DFT results

DFT-r2SCAN predicts that PtGeO4 in I41md has a calculated direct gap Eg^dir of 1.41 eV.
DFT-HSE06 predicts that CuBaTeF in P4/nmm, no. 129 has a calculated direct gap Eg^dir of 1.90 eV. In experiments on it, the band gap is 2.3 eV.
DFT-HSE06 gives ordered MnSe0.5S0.5 in R-3m, no. 166 a calculated direct gap Eg^dir of 3.15 eV.
DFT-r2SCAN predicts that Wadsley–Roth titanium niobium oxide has a calculated direct gap Eg^dir of 2.08 eV.
DFT-HSE06 gives TlSiH2Br in P2_1/m, no. 11 a calculated direct gap Eg^dir of 2.87 eV.
DFT-HSE06 predicts that NaTiO5As in Cc, no. 9 has a calculated direct gap Eg^dir of 4.83 eV.
DFT-HSE06 predicts that magnesium chloride fluoride in P4/nmm, no. 129 has a calculated direct gap Eg^dir of 6.40 eV.
r2SCAN+rVV10 predicts that BiLiCl4 in P2/c, no. 13 has a calculated direct gap Eg^dir of 3.85 eV.
DFT-HSE06 predicts that HoKS2 in R-3m, no. 166 (remark: 4f levels left out) has a calculated direct gap Eg^dir of 3.94 eV.
DFT-HSE06 predicts that CH2N2 in P21 has a calculated direct gap Eg^dir of 3.85 eV.
r2SCAN+rVV10 gives cesium tribromide in Pnma, no. 62 (no spin) a calculated direct gap Eg^dir of 2.51 eV.
r2SCAN+D4 gives CuI in P4/nmm a calculated direct gap Eg^dir of 2.08 eV. When CuI (sphalerite, F-43m) is measured, the band gap is 2.95 eV (298 K, direct).